First-principles data

At the r2SCAN+U level, trititanium pentaoxide (space group C2/m) shows a volume of 11.2 Å³/atom. In the lab, Ti3O5 (Cmcm) shows a volume of 10.77 Å³/atom (diffraction).
According to r2SCAN+rVV10, Mg2SnAs2 (space group P-3m1) has a density of 4.48 g/cm³ and a cohesive energy of 3.10 eV/atom.
At the r2SCAN level, the Pt5Al2O4(0001) surface (space group P-3m1) shows a work function of 4.64 eV.
According to r2SCAN, ErWB4 (space group Cmmm) has a density of 10.46 g/cm³, an energy above competing phases of 8 meV/atom and a states at Fermi level of 0.05 per eV per atom.
At the HSE06 level, Sb4O5Cl2 (space group P21/c) shows a theoretical least direct gap of 3.94 eV.
At the HSE06 level, Cu3Mg2SbO6 (space group R-3c) shows a net magnetic moment of 0.00 μB/atom.
According to r2SCAN+rVV10, rock-salt zirconium(III) nitride has a contrast of the reflectance between polarisations at 633 nm of 0 points.
At the HSE06 level, Pb2Se5 (space group P2_12_12) shows a theoretical least direct gap of 1.56 eV and a theoretical band gap with spin-orbit coupling of 1.37 eV.